DFT results

## tetragonal Ta3Sc in P4/mmm, No. 123
r²SCAN results
volume: 19.8 A^3/atom

## tetragonal RuPtO4 in I41md, No. 109
LAK results
volume: 11.1 A^3/atom

## tetragonal Ta3P in P42/n, No. 86
r²SCAN results
volume: 16.2 A^3/atom
measured: volume 16.15 Å³/atom (diffraction)

## TiGe3N5 in R-3m
r²SCAN results
volume: 11.4 A^3/atom

## orthorhombic lithium metaborate in Pca21, No. 29
r²SCAN results
volume: 7.2 A^3/atom
measured: LiBO2 (P21/c): volume 9.26 Å³/atom (diffraction)

## triclinic CaGe2Bi2 in P-1, No. 2
r²SCAN results
volume: 28.1 A^3/atom

## cubic ZnMn2Mg in Fm-3m, No. 225
r²SCAN results
volume: 15.5 A^3/atom

## orthorhombic Re2Nb2Ba3K2O13 in Amm2, No. 38
r²SCAN results
volume: 13.8 A^3/atom

## rhombohedral CoNi2MgO6 in R3, No. 146
r2SCAN+U results
volume: 9.2 A^3/atom

## monoclinic Co3NbP2 in P21/m, No. 11
r2SCAN+rVV10 results
volume: 11.6 A^3/atom

## wurtzite BeTe in P63mc
r2SCAN+rVV10 results
volume: 22.4 A^3/atom

## orthorhombic Fe2SrO5 in Pbam, No. 55
r2SCAN+U results
volume: 12.6 A^3/atom

## monoclinic VIrBi2Te6 in P21, No. 4
r2SCAN+rVV10 results
volume: 30.0 A^3/atom

## triclinic Ag5SbPON in P-1, No. 2
r2SCAN+rVV10 results
volume: 16.7 A^3/atom

## rhombohedral GaAuCaO4 in R3m, No. 160
r²SCAN results
volume: 12.3 A^3/atom

## triclinic Mg2Sr2SiN4 in P-1, No. 2
r²SCAN results
volume: 14.6 A^3/atom

## tetragonal GaAuBaSe3 in P4cc, No. 103
r²SCAN results
volume: 27.4 A^3/atom

## monoclinic TiHfSbSe6 in C2/m, No. 12
r2SCAN+rVV10 results
volume: 25.5 A^3/atom

## rhombohedral InBi3Te6 in R3m, No. 160
r2SCAN+rVV10 results
volume: 34.8 A^3/atom

## trigonal AlSc4N5 in P3m1, No. 156
r²SCAN results
volume: 11.2 A^3/atom

## tetragonal Sc2CuTeO6 in P42/mnm, No. 136
r2SCAN+rVV10 results
volume: 12.3 A^3/atom

## CsCe(BO3)(CO3) in P-1
r2SCAN+rVV10 results
volume: 14.4 A^3/atom

## NaCl-type scandium(II) oxide
r²SCAN results
volume: 11.0 A^3/atom

## Bi2Sn3Te2S4 in R-3m
r2SCAN+rVV10 results
volume: 27.6 A^3/atom

## BeGa2GeN4 in Pna21
r²SCAN results
volume: 10.2 A^3/atom

## triclinic Cu2CoGeAs3 in P-1, No. 2
r2SCAN+rVV10 results
volume: 15.6 A^3/atom

## triclinic Ca4TiSi4O14·5H2O in P1, No. 1
r2SCAN+rVV10 results
volume: 9.8 A^3/atom

## tetragonal RuSr2O5 in P4/nmm, No. 129
r²SCAN results
volume: 14.8 A^3/atom

## orthorhombic Y4B in Cmcm, No. 63
r²SCAN results
volume: 27.4 A^3/atom

## rhombohedral Nb3S4 in R-3, No. 148
r2SCAN+rVV10 results
volume: 21.2 A^3/atom

## orthorhombic GaNi2Ta3 in Cmcm, No. 63
r²SCAN results
volume: 14.7 A^3/atom

## tetragonal Fe2KP4 in I4/mmm, No. 139
r²SCAN results
volume: 16.8 A^3/atom